First-principles data

Calculations on a (110)-oriented surface of VAu$_4$ (I4/m) with r²SCAN yield a work function of 4.9 eV. Calculations on ScMg$_2$Rh$_3$ (P4/mmm) (spin-orbit: if heavy) with r²SCAN yield a r2SCAN resistivity of a square wire of width 8 nm at 300 K, including any spin-orbit correction of 12.5 micro-ohm cm. Calculations on Cu2ZnIn2S5 (C2221) with r²SCAN yield a volume of 21 Å^3/atom. Calculations on α-Mn$_2$GeO$_4$ with r2SCAN+U yield a bulk modulus K of 121 GPa. Experimentally, it has a bulk modulus of 123 GPa (olivine, powder, 300 K, high-pressure synchrotron x-ray diffraction). With r²SCAN, we obtain for Ba$_8$ZrNb$_{19}$O$_{36}$ (P4/mmm) a width of the photon-energy range with indefinite permittivity of 0.41 eV, a chroma √(a*² + b*²) of 14, a CIE L* of 65, an a* value of -2, a color coordinate b* of 14 and a lowest of the three principal plasma energies of 0.49 eV. Calculations on Sc$_5$Sb$_4$S (I4/m) with r²SCAN yield a width of the photon-energy range with indefinite permittivity of 0.00 eV, a chroma √(a*² + b*²) of 0.0, a CIE L* of 71, an a* value of 0.00, a color coordinate b* of 0.0 and a lowest of the three principal plasma energies of 3.08 eV. With vdW-DF-cx, we obtain for SbTe$_2$Se$_6$ (C2/m) a net spin moment of 0.0 μB per atom. Calculations on RbScO$_2$ (P6$_3$/mmc) with Boltzmann equation in r2SCAN yield an off-diagonal share of the lattice thermal conductivity at 300 K from r2SCAN Boltzmann transport of 2.00 %, a ratio of maximum to minimum directional lattice thermal conductivity at 300 K from the Boltzmann transport equation with the r2SCAN functional of 1.41, a lowest directional κ$_L$ at 300 K (r2SCAN, phonon BTE) of 7.10 W/(m K), a mean fractional phonon linewidth at T = 300 K from r²SCAN Boltzmann transport calculations of 2.40 % and a r2SCAN direction-averaged lattice thermal conductivity κ$_L$ at 300 K of 9.03 W/(m K).